compound  space group  system  theory  remark  result  experiment
Be2AlN2Cl  P-6m2, No. 187  -  PBE  without LO-TO splitting  highest zone-center phonon frequency 840 cm-1  -
Cr2Cu2C  P4/mmm, No. 123  -  PBE  not the ground state; doubtful  density of states within about 0.2 eV of the Fermi level 0.526 states/eV per atom; spin polarisation near the Fermi level -23.82 %; largest spin moment on one atom 3.496 μB  -
NiAl3  R-3m, No. 166  (0001) plane strained biaxially by -1.5%  LDA  -  volume 13.4 Å³/atom  -
Ti6BSi2  P-62m, No. 189  -  PW91  -  density of states at the Fermi level 0.607 states/eV per atom  -
PrSc3B4O12  R32, No. 155  -  MACE-MPA-0+D3(BJ) (machine-learned potential)  -  shear modulus (Hill average) 42.43 GPa; Young's modulus (Hill average) 115.9 GPa; elastic constant C11 261.8 GPa; elastic constant C12 145.1 GPa; elastic constant C13 89.38 GPa; elastic constant C33 173.0 GPa  -
t-ZrO2  -  (110) plane strained biaxially by -1.2%  PBE  -  static dielectric constant 64.3  unstrained ZrO2 (tetragonal, P42/nmc): static permittivity = 26 (ceramic, 298 K, at 100 kHz)
ZrSn3C4  P-43m, No. 215  +0.5% [001] uniaxial strain  LDA  -  calculated smallest direct gap 2.018 eV  -
layered alpha-LiAlO2  -  (0001) plane strained biaxially by -1%  rigid-ion Morse (force field)  -  volume 7.8 Å³/atom  unstrained LiAlO2 (P41212): volume = 10.43 Å³/atom (345 K, diffraction)
ZrOS  F-43m  -  r²SCAN  -  lowest optical phonon at the zone centre (negative if imaginary) 49.61 cm⁻¹  -
cubic MoC  -  -  PBEsol  -  bulk modulus 362 GPa  -
Sr2CrVO6  P4/mmm, No. 123  -  PBEsol  not the ground state  calculated band gap 0.00 eV  -
CoPt2Fe  Pmmm, No. 47  -  LDA  -  mean Fermi velocity 2.834 10⁵ m/s; spin polarisation near the Fermi level -62.20 %; largest spin moment on one atom 2.987 μB  -
TaWMoP3  Amm2, No. 38  -  WC  -  calculated band gap 0.00 eV  -
Mn6GaCuN2  Fm-3m, No. 225  -  PET-OMat-S (machine-learned potential)  without LO-TO splitting  highest zone-center phonon frequency 617 cm-1  -
SiO2  Pnma  -  PBEsol  -  density 2.679 g/cm³; mean distance to the nearest neighbour 1.654 Å; lattice constant a 5.432 Å; lattice constant b 3.532 Å; lattice constant c 7.762 Å; shortest distance from Si to another atom 1.616 Å  SiO2 (hexagonal): density = 2650 kg/m³ (298 K)
YSc4AlN6  C2, No. 5  -  r²SCAN  -  calculated smallest direct gap 1.429 eV  -
MnFeP2S6  -  2D form  PBE  -  electron affinity 4.42 eV  -
Cs3NbO8  I-42m  on the lattice of Rb3NbO8  HSE06@PBE  -  calculated smallest direct gap 5.359 eV  -
CdMnTe2  Cm, No. 8  -  PBE  -  largest spin moment on one atom 4.027 μB  -
chalcopyrite AgInS2  I-42d  -1% biaxial strain in the (110) plane  r²SCAN  -  mean electron effective mass 0.13 m_e  -
Fe5Mo3  Im-3m  +2.4% biaxial strain in the (111) plane  PBE  -  density of states within about 0.2 eV of the Fermi level 1.097 states/eV per atom; spin polarisation near the Fermi level 43.27 %; largest spin moment on one atom 2.537 μB; energy relative to the unstrained cell 15.86 meV/atom; mean in-plane stress, positive in tension 7.916 GPa  -
SrBi2O4  -  2D form  HSE06@PBE  -  electron affinity 1.77 eV  -
MoPtS2Te2  -  2D form  PBE  -  density of states within about 0.2 eV of the Fermi level 0.733 states/eV per atom  -
15R-SiC  -  -  HSE06  -  calculated band gap 2.88 eV  band gap = 3.0 eV (15R, indirect)